Computed values

DFT-LDA run on δ-WC, +2.4% uniaxial strain along [1-100] finished: calculated band gap = 0.0 eV [experiment: unstrained WC (P-6m2): band gap 0 eV (a metal, no gap)]
rev-vdW-DF2 run on W2CrSe4Te2 (P3m1, no. 156), at 8 GPa finished: calculated band gap = 0.5 eV
HSE06 hybrid DFT run on ordered Cd0.6Hg0.4S (Imm2, no. 44) finished: calculated band gap = 1.3 eV
LAK run on tungsten silicide WSi2 (Pnma, no. 62) finished: calculated band gap = 0.0 eV [experiment: WSi2 (hexagonal, P6222): band gap 0.4 eV (film, thermal gap from intrinsic region above 800 K, metastable phase, sheet resistivity vs temperature)]
HSE06 hybrid DFT run on Ag-In-Sn compound AgIn6Sn (P4/mmm, no. 123) finished: calculated band gap = 0.0 eV
HSE06 hybrid DFT run on barium oxide Ba3O (Cmme, no. 67) finished: calculated band gap = 0.0 eV
DFT (PBEsol) run on Fe2Te3 (R-3) finished: calculated band gap = 0.0 eV
M06 run on MgHg3STe3 (R3m, no. 160) finished: calculated band gap = 0.7 eV
HSE06 hybrid DFT run on U-Rh-Al compound URhAl (P-62m, no. 189), +0.75% uniaxial strain along [0001] finished: calculated band gap = 0.0 eV [experiment: unstrained URhAl (P-62m): band gap 0 eV (a metal, no gap)]
TM run on thallium bismuth oxide Tl2BiO5 (C2/c, no. 15), -2.25% uniaxial strain along [100] finished: calculated band gap = 0.0 eV
DFT (PBEsol) run on CuAl2AsSe2 (I-4m2, no. 119) finished: calculated band gap = 0.7 eV
HSE06 hybrid DFT run on La2PdAuAg4 (P1) finished: calculated band gap = 0.0 eV
r2SCAN meta-GGA run on ordered Mg0.6Zn0.4Te (Cm, no. 8) finished: calculated band gap = 2.5 eV
HSE06 hybrid DFT run on MgCN2 (R-3m, no. 166), -3% uniaxial strain along [0001] finished: calculated band gap = 5.4 eV
HSE06 hybrid DFT run on Zr2Nb2Cr6CoNi (P2/m), on the lattice of Ta2Nb2Cr6CoNi finished: calculated band gap = 0.0 eV
PBEsol+D3 run on wurtz-kesterite Ag2ZnSiS4, +1.5% uniaxial strain along [001] finished: calculated band gap = 1.8 eV [experiment: unstrained Ag2ZnSiS4 (monoclinic, Pc): band gap 3.28 eV (direct)]
HSE06 hybrid DFT run on CuNiO2 (Pmmm), +1% uniaxial strain along [010] finished: calculated band gap = 0.0 eV [experiment: CuNiO2 (phase not stated): band gap 2.4 eV (sol-gel film, grain size 115 nm)]
GW (G0W0@r2SCAN) run on alpha-GeSe (Pnma), +1.5% uniaxial strain along [010], other dimensions held finished: calculated band gap = 1.5 eV [experiment: unstrained GeSe (orthorhombic, Pnma): band gap 1.16 eV]
PBEsol+DMFT run on strontium chromium sulfide SrCrS2 (P4/nmm, no. 129) finished: calculated band gap = 0.0 eV
r2SCAN meta-GGA run on gallium niobium oxide GaNbO4 (P1, no. 1) finished: calculated band gap = 2.9 eV
r2SCAN+D3(BJ) run on tantalum telluride Ta2Te3 (C2/m, no. 12), -1% biaxial strain in the (001) plane finished: calculated band gap = 0.0 eV
r2SCAN meta-GGA run on molybdenum vanadium silicide Mo2VSi2 (P4/mbm, no. 127), +1.2% biaxial strain in the (001) plane finished: calculated band gap = 0.0 eV
HSE06 hybrid DFT run on perovskite RbCaH3, +1.6% biaxial strain in the (001) plane finished: calculated band gap = 4.5 eV
DFT (PBEsol) run on titanium vanadium oxide Ti3VO8 (Immm, no. 71), +0.75% biaxial strain in the (100) plane finished: calculated band gap = 0.0 eV
MN12-SX run on ZnTa2O6 (C2), +2.4% biaxial strain in the (001) plane finished: calculated band gap = 5.4 eV [experiment: unstrained ZnTa2O6 (Pbcn): band gap 4.36 eV]
HSE06 hybrid DFT run on NaMgAsO4 (I-4, no. 82) finished: calculated band gap = 5.8 eV
TPSS run on V-Mn-Ir compound V4MnIr5 (P4/mmm, no. 123) finished: calculated band gap = 0.0 eV
HSE12s run on Pt-Sn compound PtSn4 (Ccce, no. 68), +0.75% shear strain between [010] and [001] finished: calculated band gap = 0.0 eV [experiment: unstrained PtSn4 (orthorhombic PtSn4 type, Ccce): band gap 0 eV (metallic, no gap)]
HISS run on V3Se (I-42m), +1.5% uniaxial strain along [001] finished: calculated band gap = 0.0 eV
B1WC run on indium aluminum gallium antimonide In6AlGaSb8 (Amm2, no. 38) finished: calculated band gap = 0.5 eV
HSE06 hybrid DFT run on MnGe4S5 (I4, no. 79), on the lattice of MnGe4Se5 finished: calculated band gap = 1.5 eV
B3PW91 run on ordered Mg1.75Cd0.25Si (P-43m, no. 215) finished: calculated band gap = 0.4 eV